Simulation summary

Within r²SCAN+rVV10, AuTaSbS5 (space group P-1) is found to have a D_calc of 5.85 g cm⁻³ and a DOS(E_F) of 0.11 per eV per atom.

Within r²SCAN+U+rVV10, GaBiO₃ (space group No. 57) is found to have a net magnetic moment μ of 0.0 Bohr magnetons per atom.

AlAsO₄ (space group No. 82) was studied in diffusion Monte Carlo on cohesion (with LDA's fixed nodes), where its DMC atomization energy per atom equals 5.19 eV/atom.

BeSiN₂ (space group No. 115) was studied in r²SCAN, quasi-harmonic to first order, where its mean linear thermal expansion coefficient at 300 K from r2SCAN equals 3.1 ppm/K, its mean linear CTE (300–1000 K, r2SCAN) equals 5.4 ppm/K, its thermodynamic Gruneisen parameter γ_th at T = 300 K from the r2SCAN meta-GGA equals 0.88 and its r2SCAN thermal pressure coefficient at 300 K equals 2.21 MPa/K.

NbSnF₆ (space group No. 2) was studied in HSE06+D3, where its ΔE_f equals -2.7 eV/atom.

Within r2SCAN, an AlInLiSi₂N₅(101̄) slab (space group No. 4) is found to have a surface energy per unit area of 1.8 J/m².

MnBr₂ (space group No. 147) was studied in r²SCANh, where its calculated bandgap energy equals 3.9 eV. As measured, MnBr2 (P-3m1) has a band gap of 4.4 eV (film, 1 layer, 1.7 K, scanning tunnelling spectroscopy).

Within r2SCAN, Sc₂MgNa₂Te₅ (space group No. 156) is found to have a D_calc of 4.60 g cm⁻³, an energy relative to the most stable decomposition products of 25 meV/atom and an E_coh of 3.65 eV/atom.

Zr₈O₃N₂ (space group No. 12) was studied in the RPA on the bulk modulus (on r²SCAN's orbitals), where its bulk modulus in the random-phase approximation equals 189 GPa.

Within r2SCAN, TiScSi (space group No. 139) is found to have a shear modulus of 60 GPa and a modulus of elasticity of 150 GPa.

VOF (space group No. 4) was studied in r²SCAN+U, where its calculated direct gap E_g^dir equals 1.16 eV.

The (331) surface of Bi2Ti2O7 (space group Fd-3m) was studied in r2SCAN, where its surface energy per unit area equals 0.6 J/m².

SnSc₂Se₅ (space group No. 12) was studied in r²SCAN+rVV10, where its mean atomic volume equals 25 Å³/atom.

Within r²SCAN+DMFT at 600 K with a fixed double counting, paramagnetic, GaNiCuS₃ (space group No. 20) (double counting: fixed, bands: r2scan, kelvin: 600) is found to have an energy gap from paramagnetic DMFT of 0.0 eV, a largest long-lived local moment along one axis in paramagnetic DMFT of 0.47 μB and a highest DMFT-calculated instantaneous local moment along the quantization axis of 1.11 μB.

Within r²SCAN+rVV10, CuPI₅ (space group No. 1) is found to have a ΔE_f of -0.1 eV/atom.

AlTaOs₂ (space group No. 123) was studied in r2SCAN, where its D_calc equals 16.51 g cm⁻³, its E_coh equals 7.53 eV/atom and its DOS(E_F) equals 0.074 per eV per atom.

Zn₃Ba₂Se₅ (space group No. 8) was studied in r2SCAN, where its mean atomic volume equals 27 Å³/atom.

α-Al₂ZnS₄ was studied in r2SCAN, where its high-frequency dielectric constant ε_∞ (r2SCAN) equals 5.80.

Within r²SCAN+U, MnCoF₆ (space group No. 15) is found to have a shear modulus of 34 GPa and a modulus of elasticity of 74 GPa.

Within r2SCAN, Cu₅Ca₆PS₇ (space group No. 194) is found to have a ΔE_f of -1.6 eV/atom.

Within r²SCAN+rVV10, PdGa2O5 (space group C2/c) is found to have a mean atomic volume of 10 Å³/atom.

Within r2SCAN, Ga₅CuO₈ (space group No. 11) (ISPIN = 1) is found to have a D_calc of 6.09 g cm⁻³ and an E_coh of 4.80 eV/atom.

Within r²SCAN+rVV10, VAlSeS₃ (space group No. 4) is found to have a net magnetic moment μ of 0.0 Bohr magnetons per atom.

The (111) surface of Heusler Ru2MnGa (space group Fm-3m) was studied in r2SCAN, where its surface energy per unit area equals 2.8 J/m².

Within r²SCAN+U, IrFe₂MnO₆ (space group No. 73) is found to have a ΔE_f of -1.5 eV/atom.

Ti₃Sb₄ (space group No. 12) was studied in r²SCAN+rVV10, where its mean atomic volume equals 24 Å³/atom.

MoMnKO₄F (space group No. 15) was studied in r2SCAN, where its mean atomic volume equals 15 Å³/atom.

Within r²SCAN+DMFT at 600 K with a fixed double counting, paramagnetic, MnRe₄V₃ (space group No. 229) (double counting: fixed, bands: r2scan, kelvin: 600) is found to have an energy gap from paramagnetic DMFT of 0.0 eV, a long-lived local magnetic moment (DMFT) of 1.43 μB and an instantaneous local moment (DFT+DMFT) of 2.31 μB.

Within r²SCAN+U, NiOs2O6 (space group R3) is found to have a calculated bandgap energy of 0.6 eV.

Within r2SCAN, LuZrO3F (space group P21) is found to have a ΔE_f of -3.9 eV/atom.

Bi₅In₂Ni₃ (space group No. 2) was studied in r²SCAN+rVV10, where its ΔE_f equals -0.1 eV/atom.

Be₃Li₄O₅ (space group No. 44) was studied in G0W0@r²SCAN, before the exciton, where its calculated QP gap E_g (G₀W₀, no e–h interaction) equals 9.29 eV.